Calculated properties

Task: estimate the MEAM (force field) result for Mn₂Fe₃ in C2/m.
Answer: compression modulus 150 GPa
When Mn2Fe3 (alloy, Fm-3m) is measured, the bulk modulus is 123 GPa (293 K, ultrasonic pulse-echo overlap).

Q: What does DFT (r2SCAN) give for Ag3NbS4 in P-43m?
A: The compression modulus is 25 GPa.

Task: estimate the PET-OMat-S (machine-learned potential) result for HgMg₂S₂Se in P3m1.
Answer: compression modulus 50 GPa

Q: What does MACE-MPA-0 (machine-learned potential) give for IrRhAl₂ in P4/mmm?
A: The compression modulus is 231 GPa.

Task: estimate the PET-OMat-S (machine-learned potential) result for B2 CoAl in Pm-3m.
Answer: compression modulus 176 GPa
Experimentally, it has a bulk modulus of 162 GPa.

Task: estimate the SevenNet-l3i5 (machine-learned potential) result for Sr₂HfSnO₆ in P4/m.
Answer: compression modulus 151 GPa

Task: estimate the PET-OMat-S (machine-learned potential) result for CrTiTaN₃ in P3m1.
Answer: compression modulus 255 GPa

Task: estimate the DFT (PBE) result for rock-salt TiN in Fm-3m.
Answer: compression modulus 279 GPa
In experiments on TiN (Fm-3m), the bulk modulus is 325 GPa (cubic).

Q: What does DFT (PBEsol) give for wurtzite InN in P63mc?
A: The compression modulus is 135 GPa.
In the lab, it shows a bulk modulus of 140 GPa (wurtzite, X-ray).

Task: estimate the PET-OMat-S (machine-learned potential) result for Pb2SSe in R-3m.
Answer: compression modulus 48 GPa

Q: What does SevenNet-0 (machine-learned potential) give for Ti2Pt2GeSi in Pmn21?
A: The compression modulus is 156 GPa.

Task: estimate the DFT (PBEsol) result for ruthenium in Fm-3m.
Answer: compression modulus 343 GPa
Experiment gives Ru (P63/mmc) a bulk modulus of 316 GPa.

Task: estimate the PET-MAD-S 1.6 (machine-learned potential) result for Ta₂NbN₃ in Imm2.
Answer: compression modulus 272 GPa

Task: estimate the DFT (PBE) result for GaIn₂N₃ in P3m1.
Answer: compression modulus 132 GPa

Q: What does Stillinger-Weber (force field) give for Zn₈S₃Se₃Te₂ in P3m1?
A: The compression modulus is 90 GPa.

Q: What does GFN1-xTB (tight binding) give for In₃Al₃P₅As in Pmm2?
A: The compression modulus is 68 GPa.

Task: estimate the DFT (PBEsol) result for fcc potassium.
Answer: compression modulus 4 GPa
Measurements on K (bcc, Im-3m) find a bulk modulus of 3.2 GPa (298 K).

Q: What does PBE+D3(BJ) give for zirconium ditelluride in Pa-3?
A: The compression modulus is 69 GPa.

Task: estimate the DFT (PBEsol) result for CdZn₂O₃ in P3m1.
Answer: compression modulus 125 GPa

Task: estimate the PBE+D3(BJ) result for HfSnSSe₃ in P3m1.
Answer: compression modulus 36 GPa

Task: estimate the PET-OMAD-S (machine-learned potential) result for Ti₄B₃C in Pm.
Answer: compression modulus 205 GPa

Q: What does DFT (PBEsol) give for SiGe in P63/mmc?
A: The compression modulus is 81 GPa.

Task: estimate the MACE-MPA-0 (machine-learned potential) result for Co3PdGeSi3 in R3.
Answer: compression modulus 198 GPa

Task: estimate the DFT (PBEsol) result for CdZn3O4 in P-43m.
Answer: compression modulus 133 GPa

Task: estimate the PET-OMAD-S (machine-learned potential) result for ZrTi₃Si₄ in Pm.
Answer: compression modulus 143 GPa

Q: What does DFT (PBE) give for VWC₂ in Pmm2?
A: The compression modulus is 322 GPa.

Q: What does PET-OMat-S (machine-learned potential) give for PdPtSi in P-62m?
A: The compression modulus is 189 GPa.

Q: What does PET-OMat-S (machine-learned potential) give for Ti4PtAl7 in Pmmm?
A: The compression modulus is 117 GPa.

Q: What does DFT (PBEsol) give for SiSn in Imm2?
A: The compression modulus is 60 GPa.

Q: What does EAM (force field) give for Cu4Ti3Al in Im-3m?
A: The compression modulus is 95 GPa.

Task: estimate the DFT (PBEsol) result for bismuth scandate in R3c (at 5 GPa).
Answer: compression modulus 141 GPa

Q: What does SevenNet-0 (machine-learned potential) give for cubic perovskite RbZnF3 in Pm-3m?
A: The compression modulus is 66 GPa.